AlAcO₃ (space group No. 221) by r2SCAN => volume 12 Å³/atom
Ni₄CoSi₁₀ (space group No. 87) by r2SCAN => volume 13 Å³/atom
NbTaAl₂Sr₂Ba₂O₁₂ (space group No. 47) by HSE06 => volume 12 Å³/atom
IrCoFe₂ (space group No. 123) by r2SCAN => volume 13 Å³/atom
Ni₅Sr₆O₁₅ (space group No. 155) by r²SCAN+U => volume 12 Å³/atom
Li₃B₂C₆ (space group No. 191) by r2SCAN => volume 8 Å³/atom
PtGeO₄ (space group No. 109) by r2SCAN => volume 10 Å³/atom
B₂F₄ (space group No. 14) by rev-vdW-DF2 => volume 14 Å³/atom [experiment: volume = 14.07 Å³/atom (diffraction)]